r²SCAN gives Ni$_3$Mo$_2$P in P6$_3$/mmc an atomic volume of 11.8 Å³/atom.

Experimentally, ScRbO2 (P63/mmc) has a volume of 14.63 Å³/atom (diffraction). r²SCAN gives ScRbO$_2$ in P6$_3$/mmc (no spin) an atomic volume of 14.6 Å³/atom.

r²SCAN predicts that Co$_2$YGe$_2$ in I4/mmm has an atomic volume of 15.5 Å³/atom.

GGA-PBE predicts that Ga$_4$SbAs$_3$ in P$\bar{4}$3m has an atomic volume of 25.2 Å³/atom.

r²SCAN gives VPS in Pmn21 an atomic volume of 16.5 Å³/atom.

r²SCAN gives AgSbSe2 in R-3m an atomic volume of 23.9 Å³/atom.

GGA-PBE gives Ru$_2$VSi$_2$ in C2/m an atomic volume of 13.6 Å³/atom.

r²SCAN+rVV10 gives Pb$_2$HF$_{10}$P in P$\bar{1}$ an atomic volume of 12.8 Å³/atom.

r²SCAN predicts that GaRu$_2$Pa in P6$_3$/mmc has an atomic volume of 17.4 Å³/atom.

As measured, CsPO2F2 (Pnma) has a volume of 19.26 Å³/atom (diffraction). r²SCAN0 gives CsPO2F2 in Pnma an atomic volume of 19.0 Å³/atom.

GGA-PBE predicts that InPdV in P6$_3$/mmc has an atomic volume of 17.2 Å³/atom.

r²SCAN predicts that Ti$_4$Li$_3$O$_9$ in Pm (no spin) has an atomic volume of 10.4 Å³/atom.

r²SCAN+U predicts that WCrO$_4$F$_2$ in P1 has an atomic volume of 12.3 Å³/atom.

r²SCAN gives ZrKCsF$_6$ in F$\bar{4}$3m an atomic volume of 22.0 Å³/atom.

Experiment gives FeNa4O3 (Cc) a volume of 14.99 Å³/atom (diffraction). r²SCAN predicts that FeNa$_4$O$_3$ in C2/m has an atomic volume of 17.3 Å³/atom.

r²SCAN predicts that ReGdK$_2$H$_6$ in Fm$\bar{3}$m has an atomic volume of 13.0 Å³/atom.

Experiment gives CuMgAs (P4/nmm) a volume of 16.31 Å³/atom (diffraction). r²SCAN predicts that CuMgAs in Pmmm has an atomic volume of 17.5 Å³/atom.

r²SCAN predicts that Pb$_2$Ni$_2$Mg$_{13}$ in Immm has an atomic volume of 21.4 Å³/atom.

r²SCAN+rVV10 predicts that SnPd$_3$BaP$_2$ in R$\bar{3}$m (no spin) has an atomic volume of 23.1 Å³/atom.

Experiment gives ZnLi2Ge (F-43m) a volume of 14.28 Å³/atom (diffraction). GGA-PBE predicts that ZnLi$_2$Ge in F$\bar{4}$3m has an atomic volume of 14.7 Å³/atom.

PBE+U gives VSbO4 in I41md an atomic volume of 11.4 Å³/atom.

Measurements on Pr5C2Cl9 (P-1) find a volume of 23.61 Å³/atom (diffraction). r²SCAN+rVV10 gives Pr$_5$C$_2$Cl$_9$ in P$\bar{1}$ an atomic volume of 23.8 Å³/atom.

r²SCAN gives Al$_2$Ir$_2$Th in P4/nmm an atomic volume of 18.5 Å³/atom.

r²SCAN+U gives U$_4$O$_{11}$ in Cmmm an atomic volume of 14.9 Å³/atom.

r²SCAN predicts that K2NbI4F2 in I4/mmm has an atomic volume of 34.8 Å³/atom.

Measurements on Ni3Bi2Se2 (C2/m) find a volume of 19.37 Å³/atom (diffraction). r²SCAN+rVV10 gives Ni3Bi2Se2 in R-3m an atomic volume of 18.6 Å³/atom.

GGA-PBE predicts that Au$_5$Ba$_7$P$_7$ in P$\bar{6}$m2 (no spin) has an atomic volume of 27.7 Å³/atom.

r²SCAN+U predicts that CrAl$_3$Zn$_2$O$_8$ in R$\bar{3}$m has an atomic volume of 9.7 Å³/atom.

r²SCAN gives ZnCdSiTe$_4$ in I$\bar{4}$ an atomic volume of 31.5 Å³/atom.

r²SCAN+rVV10 gives CsVF3 in R-3m an atomic volume of 16.2 Å³/atom.

r²SCAN+U predicts that FeSbO4 in Cm has an atomic volume of 11.1 Å³/atom.

GGA-PBE gives Mn2Pd5Ge in P4/mmm an atomic volume of 15.0 Å³/atom.